Simulation summary

monoclinic InAlO3 (Cm, #8) was studied in PBE, where its volumetric mass density equals 5.439 g/cc, its ⟨dNN⟩ equals 1.912 Å, its length of lattice vector a equals 12.30 Å, its lattice constant b equals 3.179 Å, its c lattice constant equals 5.968 Å and its β (conventional cell) equals 96.87 °.
orthorhombic WSeTe (Amm2, #38) was studied in rev-vdW-DF2, where its volumetric mass density equals 9.429 g/cc and its ⟨dNN⟩ equals 2.644 Å.
PbFCl-type bismuth oxybromide was studied in PBE+D3(BJ), where its volumetric mass density equals 8.058 g/cc, its ⟨dNN⟩ equals 2.620 Å, its length of lattice vector a equals 3.936 Å, its c lattice constant equals 8.109 Å and its mean distance between the bromine site and the 18 closest atoms equals 3.625 Å. Experimentally, BiOBr (P4/nmm) has a density of 8.082 g/cm³ (tetragonal, 288 K) and a = 3.92, c = 8.09 Å (PbFCl type).
L12 HfIr3 was studied in PBE, where its volumetric mass density equals 20.07 g/cc, its ⟨dNN⟩ equals 2.806 Å, its length of lattice vector a equals 3.968 Å and its mean distance between the hafnium site and the 12 closest atoms equals 2.806 Å. Experiment gives it a = 3.935 Å (diffraction).
tetragonal PbP (P4/mmm, #123) was studied in r²SCAN, where its volumetric mass density equals 7.889 g/cc, its ⟨dNN⟩ equals 2.873 Å, its length of lattice vector a equals 2.954 Å, its c lattice constant equals 5.745 Å and its mean distance between the phosphorus site and the 6 closest atoms equals 2.927 Å.
orthorhombic ordered Sn0.5Si0.5O2 (Pmma, #51) was studied in PBE, where its volumetric mass density equals 2.579 g/cc, its ⟨dNN⟩ equals 1.719 Å, its length of lattice vector a equals 5.577 Å, its lattice constant b equals 5.751 Å, its c lattice constant equals 8.465 Å and its mean distance between the tin site and the 4 closest atoms equals 1.914 Å.
orthorhombic ZnSnPSb (I212121, #24) was studied in PBEsol, where its volumetric mass density equals 5.303 g/cc, its ⟨dNN⟩ equals 2.489 Å, its length of lattice vector a equals 5.907 Å, its lattice constant b equals 5.943 Å, its c lattice constant equals 12.02 Å and its mean distance between the antimony site and the 4 closest atoms equals 2.695 Å.
cubic rubidium zinc fluoride was studied in r²SCAN, where its volumetric mass density equals 4.982 g/cc, its ⟨dNN⟩ equals 2.224 Å, its length of lattice vector a equals 4.107 Å and its mean distance between the zinc site and the 6 closest atoms equals 2.054 Å. In the lab, it shows a = 4.11 Å (cubic perovskite, low-temperature phase).
Within PBEsol, trigonal Cs4RhCuC4 (P-3m1, #164) is found to have a volumetric mass density of 4.495 g/cc, a ⟨dNN⟩ of 2.204 Å, a length of lattice vector a of 5.605 Å, a c lattice constant of 10.13 Å and a mean distance between the copper site and the 2 closest atoms of 1.821 Å.
tetragonal Ga4AlNAs4 (I-4m2, #119) was studied in PBEsol, where its volumetric mass density equals 5.142 g/cc, its ⟨dNN⟩ equals 2.328 Å, its length of lattice vector a equals 3.860 Å, its c lattice constant equals 26.86 Å and its mean distance between the nitrogen site and the 4 closest atoms equals 2.128 Å.
cubic ordered Zn0.25Cd0.75Se (P-43m, #215) was studied in PBE, where its volumetric mass density equals 5.338 g/cc, its ⟨dNN⟩ equals 2.567 Å, its length of lattice vector a equals 6.069 Å and its mean distance between the selenium site and the 4 closest atoms equals 2.630 Å.
Ta2GaC MAX phase (P63/mmc) was studied in PBE, where its volumetric mass density equals 12.76 g/cc, its ⟨dNN⟩ equals 2.347 Å, its length of lattice vector a equals 3.123 Å and its mean distance between the tantalum site and the 3 closest atoms equals 2.185 Å. Measurements on it find a density of 13.05 g/cm³ (theoretical density from lattice parameters) and a = 3.1, c = 13.57 Å (MAX phase).
galena (lead sulfide) (-0.75% biaxial strain parallel to (001)) was studied in PBE, where its volumetric mass density equals 7.445 g/cc, its ⟨dNN⟩ equals 2.979 Å, its shortest bond length from Pb to its first coordination sphere equals 2.979 Å, its longest Pb bond length in the first coordination shell equals 3.008 Å and its strain perpendicular to the (001) plane equals 0.200 %. As measured, unstrained PbS (cubic, Fm-3m) has a density of 7.5 g/cm³.
monoclinic RuRhCo2 (P2/m, #10) was studied in PBEsol, where its volumetric mass density equals 10.74 g/cc, its ⟨dNN⟩ equals 2.460 Å, its length of lattice vector a equals 2.553 Å, its lattice constant b equals 4.239 Å, its c lattice constant equals 4.602 Å and its β (conventional cell) equals 92.25 °.
Within PBE, PbCaFeTaO6 (F-43m) is found to have a volumetric mass density of 7.480 g/cc, a ⟨dNN⟩ of 2.161 Å, a length of lattice vector a of 8.016 Å and a mean distance between the tantalum site and the 6 closest atoms of 1.989 Å.
trigonal PbSi2C2Sn (P3m1, #156) was studied in rev-vdW-DF2, where its volumetric mass density equals 6.737 g/cc, its ⟨dNN⟩ equals 2.127 Å, its length of lattice vector a equals 3.160 Å, its c lattice constant equals 23.15 Å and its average Pb-site bond length (first coordination sphere) equals 2.831 Å.
MnAg (Pm-3m) was studied in PBEsol (remark: not the ground state), where its volumetric mass density equals 8.576 g/cc, its ⟨dNN⟩ equals 2.736 Å, its length of lattice vector a equals 3.159 Å and its mean distance between the manganese site and the 8 closest atoms equals 2.736 Å.
Within LDA, cubic potassium tantalate (KTaO3) (Pm-3m, #221) is found to have a volumetric mass density of 7.156 g/cc, a ⟨dNN⟩ of 2.145 Å, a length of lattice vector a of 3.962 Å and a mean distance between the potassium site and the 3 closest atoms of 2.802 Å. Experiment gives it a density of 7.015 g/cm³ (cubic, single crystal) and a = 3.99 Å (cubic perovskite).
Nb3TiO8 (P-43m) was studied in PBEsol, where its volumetric mass density equals 6.180 g/cc, its ⟨dNN⟩ equals 1.965 Å, its length of lattice vector a equals 4.962 Å and its mean distance between the niobium site and the 8 closest atoms equals 2.155 Å.
tetragonal BaTiGe (P4/nmm, #129) was studied in PBE, where its volumetric mass density equals 4.415 g/cc, its ⟨dNN⟩ equals 2.904 Å, its length of lattice vector a equals 4.313 Å, its c lattice constant equals 10.42 Å and its mean distance between the titanium site and the 4 closest atoms equals 2.635 Å.
Within PBE, rhombohedral VNbCSi (R3m, #160) is found to have a volumetric mass density of 5.872 g/cc, a ⟨dNN⟩ of 2.227 Å, a length of lattice vector a of 3.043 Å, a c lattice constant of 19.46 Å and a mean distance between the vanadium site and the 3 closest atoms of 2.033 Å.
Within PBE, RuPdNiSi6 (P3m1) is found to have a volumetric mass density of 5.370 g/cc, a ⟨dNN⟩ of 2.401 Å, a length of lattice vector a of 3.960 Å, a c lattice constant of 9.896 Å and a mean distance between the palladium site and the 8 closest atoms of 2.494 Å.
Within PBE+D3(BJ), hexagonal boron phosphide (BP) (P63/mmc, #194) is found to have a volumetric mass density of 2.256 g/cc, a ⟨dNN⟩ of 1.847 Å, a length of lattice vector a of 3.198 Å, a c lattice constant of 6.943 Å and a closest interatomic contact involving boron of 1.847 Å. In experiments on BP (F-43m), the density is 2.9 g/cm³.
monoclinic CdSbSe3 (C2/m, #12) was studied in PBE+D3(BJ), where its volumetric mass density equals 5.787 g/cc, its ⟨dNN⟩ equals 2.570 Å, its length of lattice vector a equals 6.750 Å, its lattice constant b equals 11.71 Å, its c lattice constant equals 7.208 Å and its β (conventional cell) equals 108.3 °.
Within PBEsol, rhombohedral AgAl (R-3m, #166) is found to have a volumetric mass density of 6.909 g/cc, a ⟨dNN⟩ of 2.769 Å, a length of lattice vector a of 2.918 Å, a c lattice constant of 13.18 Å and a mean distance between the silver site and the 12 closest atoms of 2.844 Å.
tetragonal SnSi2 (I4/mmm, #139) was studied in PBEsol, where its volumetric mass density equals 5.163 g/cc, its ⟨dNN⟩ equals 2.684 Å, its length of lattice vector a equals 3.315 Å, its c lattice constant equals 10.24 Å and its closest interatomic contact involving tin equals 3.018 Å.
cubic perovskite barium ruthenate (Pm-3m, #221) was studied in PBE, where its volumetric mass density equals 7.145 g/cc, its ⟨dNN⟩ equals 2.194 Å, its length of lattice vector a equals 4.053 Å and its mean distance between the barium site and the 12 closest atoms equals 2.866 Å. In experiments on BaRuO3 (Pm-3m), a = 4.006 Å (powder X-ray diffraction).
hexagonal Y3SiF5 (P-62m, #189) was studied in PBEsol, where its volumetric mass density equals 4.197 g/cc, its ⟨dNN⟩ equals 2.288 Å, its length of lattice vector a equals 6.849 Å, its c lattice constant equals 3.796 Å and its mean distance between the silicon site and the 6 closest atoms equals 2.932 Å.
trigonal TaSiC2 (P3m1, #156) was studied in PBE, where its volumetric mass density equals 7.764 g/cc, its ⟨dNN⟩ equals 1.973 Å, its length of lattice vector a equals 3.241 Å, its c lattice constant equals 10.96 Å and its mean distance between the tantalum site and the 4 closest atoms equals 2.077 Å.
Within PBE+D3(BJ), orthorhombic GaB5N4P2 (Amm2, #38) is found to have a volumetric mass density of 2.787 g/cc, a ⟨dNN⟩ of 1.561 Å, a length of lattice vector a of 6.728 Å, a lattice constant b of 2.825 Å, a c lattice constant of 15.15 Å and a mean distance between the gallium site and the 3 closest atoms of 1.759 Å.
Within PBE, tetragonal La2FeAlO6 (P4/mmm, #123) is found to have a volumetric mass density of 6.736 g/cc, a ⟨dNN⟩ of 2.064 Å, a length of lattice vector a of 3.821 Å, a c lattice constant of 7.711 Å and a mean distance between the iron site and the 6 closest atoms of 1.927 Å.
Within rev-vdW-DF2, CdZnS2 (P-6m2) is found to have a volumetric mass density of 3.886 g/cc, a ⟨dNN⟩ of 2.367 Å, a length of lattice vector a of 4.038 Å, a c lattice constant of 14.64 Å and a mean distance between the cadmium site and the 3 closest atoms of 2.402 Å.